Simulation summary

NaLaHfNbO₆ in F-43m by SevenNet-0 (machine-learned potential) → E_f -2.90 eV per atom
CdZnO2 in P3m1 by PBEsol → E_f -1.20 eV per atom
MnFeGa2F10 in C2/m by PBE → E_f -2.37 eV per atom
CdF₂ in P3₁21 by r2SCAN → E_f -2.30 eV per atom [observed: CdF2 (Fm-3m): formation enthalpy = -700.4 kJ/mol, or -2.42 eV/atom (298 K, fluorine bomb calorimetry)]
SnPbSi6 in R3m by PET-OMAD-S (machine-learned potential) → E_f 0.21 eV per atom
D03 Fe₃Al by r2SCAN+rVV10 (remark: doubtful: it includes the strain energy of another functional's geometry) → E_f -0.13 eV per atom [observed: formation enthalpy = -78 kJ/mol (assessed experimental data)]
B1 NaF by PBE+D4 → E_f -2.75 eV per atom [observed: formation enthalpy = -576.6 kJ/mol (villiaumite)]
WMoN in I-4m2 by r2SCAN → E_f -0.23 eV per atom
AlCo in P4/nmm by PBEsol → E_f -0.24 eV per atom [observed: AlCo (Pm-3m): formation enthalpy = -110 kJ/mol]
Zr₄Se₄TeS₃, atomically thin sheet by PET-MAD-S 1.6 (machine-learned potential) → E_f -1.59 eV per atom
Cu₂MnGaTe₄ in I-4 by r2SCAN (remark: doubtful: it includes the strain energy of another functional's geometry) → E_f -0.32 eV per atom
InGa₃Se₂S₂ in P3m1 by PET-OMAD-S+D3(BJ) (machine-learned potential) → E_f -0.56 eV per atom
ZrNbGe₂ in Immm by PET-MAD-S 1.6 (machine-learned potential) → E_f -0.42 eV per atom
VTaNbC3 in P3m1 by r2SCAN (remark: doubtful: it includes the strain energy of another functional's geometry) → E_f -0.63 eV per atom
ZrWTaC₃ in P3m1 by PBE (remark: doubtful: it includes the strain energy of another functional's geometry) → E_f -0.50 eV per atom
AlN in P-6m2, started as WC type by rVV10 → E_f -0.65 eV per atom [observed: AlN (hexagonal, P63mc): formation enthalpy = -318 kJ/mol, or -1.65 eV/atom (298.15 K)]
CaFe₂HfO₆ in R32 by PBE → E_f -2.12 eV per atom
ordered AlSe₀.₅S₀.₅ in P-6m2, P-6m2 order with 0% unlike pairs by rSCAN (remark: doubtful: it includes the strain energy of another functional's geometry) → E_f -0.93 eV per atom
NiCu₄ in R-3m by PBEsol → E_f 0.00 eV per atom
PtAuIn₂Ge₂ in R-3m by PBE → E_f -0.22 eV per atom
YSc₂InAs₄ in I4/mmm by LDA (remark: doubtful: it includes the strain energy of another functional's geometry) → E_f -1.02 eV per atom
SrSi₂ in P-3m1 by PBE → E_f -0.36 eV per atom [observed: SrSi2 (I41/amd): formation enthalpy = -120.9 kJ/mol (298 K, Knudsen effusion mass spectrometry and weight loss)]
Ba₃Mg₂CdB₃O₉F₃ in R3 by PBE+D3 → E_f -2.80 eV per atom
Co₂Ni₂PtSi₃ in Pm by revPBE (remark: doubtful: it includes the strain energy of another functional's geometry) → E_f -0.27 eV per atom
Tl₂Co₂O₃ in P4₃2₁2 by PBE+U → E_f -0.94 eV per atom
GeHfO₄ in F-43m by SevenNet-l3i5 (machine-learned potential) → E_f -2.48 eV per atom
Cu₂SbBr in P3m1 by PBE+D3(BJ) → E_f 0.04 eV per atom
Ga₆P₅As in P3m1 by PBEsol → E_f -0.39 eV per atom
ZrHf₂Nb₂N₅ in Imm2 by PBEsol → E_f -1.61 eV per atom
KScHf₂O₆ in I-42m by PBE (remark: doubtful: it includes the strain energy of another functional's geometry) → E_f -3.17 eV per atom
Mn₂AuIn in P4/mmm by MACE-MPA-0 (machine-learned potential) → E_f 0.08 eV per atom
SnBiSbSe4 in I-4m2 by LDA → E_f -0.19 eV per atom